Calculated properties

Ta2K3AsSe11 [Cc]
functional: r2SCANh
volume: 28.9 Å3/atom
observed: volume 27.78 Å³/atom (diffraction)

CdI2-type tin(IV) selenide
functional: PET-OMATPES (a learned potential that was trained on r2SCAN), at its own relaxed structure and not DFT's
formation energy: -0.42 eV per atom
observed: formation enthalpy -0.432 eV/atom (298 K)

Mg3Sb2 [P-3m1]
functional: r²SCAN
formation energy: -0.49 eV per atom
observed: formation enthalpy -300 kJ/mol (hexagonal, 298 K)

magnesium aluminum oxide spinel [Fd-3m]
functional: r2SCAN+D4
elastic stiffness c33: 286 GPa
elastic stiffness c44: 156 GPa
elastic stiffness c66: 156 GPa
observed: C44 156.2 GPa (spinel, single crystal, 298 K, natural crystal, adiabatic, cation-disordered by quenching from about 1060 K, rectangular parallelepiped resonance)

barium manganite [P6_3mc], geometry: r2SCAN+U
functional: mTASK
calculated band gap E_g: 3.09 eV

cesium iodate [R3m]
functional: r²SCAN
formation energy: -1.02 eV per atom
observed: CsIO3 (phase not stated): formation enthalpy -525.9 kJ/mol (298 K)

scheelite-type CaMoO4 [I41/a]
functional: HSE06+D3
calculated minimum vertical gap between the valence and conduction bands: 5.04 eV
observed: band gap 4.76 eV (single crystal, optical absorption edge)

sodalite-type WAl6Ca4O16 [I-43m]
functional: PBE+D3
remark: D3 may have made this false
calculated minimum vertical gap between the valence and conduction bands: 4.10 eV

tetragonal spinel trimanganese tetroxide
functional: B3LYP
calculated minimum vertical gap between the valence and conduction bands: 3.21 eV

beta-lead difluoride
functional: r2SCAN-L
calculated band gap E_g: 4.68 eV
observed: band gap 5.0 eV (CaF2 type, approximate)

defect chalcopyrite cadmium indium telluride
functional: optB88-vdW
lattice parameter a: 6.335 Å
c-axis lattice parameter: 12.626 Å
observed: a = 6.19 Å

Au2Ti [I4/mmm]
functional: BEEF-vdW, with its ensemble's spread
formation energy: -0.37 eV per atom

In3Tm [Pm-3m]
functional: vdW-DF2
lattice parameter a: 4.795 Å
observed: a = 4.549 Å (diffraction)

Bi7O5F11 [C2]
functional: r2SCAN+D3
calculated band gap E_g: 4.53 eV
observed: band gap 4.05 eV (UV-vis diffuse reflectance)

Ag2KPS4 [I-42m]
functional: r2SCAN+D3
lattice parameter a: 6.617 Å
c-axis lattice parameter: 8.049 Å
observed: a = 6.647, c = 8.169 Å (diffraction)

L12 Pd3Fe [Pm-3m]
functional: PBE+D3
formation energy: -0.08 eV per atom
observed: formation enthalpy -63.99 kJ/mol (high-temperature direct synthesis calorimetry)